Calculated properties

Formula	Symmetry	Case	expt.	Functional	Calculated smallest direct gap [eV]
tetragonal ordered Hf0.5Ti0.5O2	I-4m2	(100) surface plane, 3.9 Å film	-	GLLB-SC	6.406
HfZrO4	Pmmn	(010) surface, 7.1 Å film	-	BLYP	3.540
antifluorite Li2S	Fm-3m	(110) surface, 8.1 Å film	-	r2SCAN	4.132
trigonal WSTe	P-3m1	two-dimensional (2D) nanosheet, 5 layers	-	HSE06@PBE	2.009
ThGeO4	I41/a	(001) surface, 11.5 Å film	-	HSE06	5.596
orthorhombic GeS	Pnma	two-dimensional (2D) nanosheet, 3 layers	bulk GeS (Pnma): smallest direct gap = 1.6 eV (single crystal, room-temperature absorption)	GLLB-SC	2.374
trigonal ordered Mg0.5Zn0.5O	P3m1	(11-20) surface plane, 6.5 Å film	Mg0.5Zn0.5O (alloy, P63mc): band gap = 4.5 eV (film)	HSE06	3.868
ZrO2	P42/nmc	-	ZrO2 (tetragonal, P42/nmc): smallest direct gap = 5.87 eV (film, nanostructure, 5 nm layers in Al2O3 nanolaminate, Al2O3 absorption subtracted, optical transmission and reflection)	HSEsol	5.714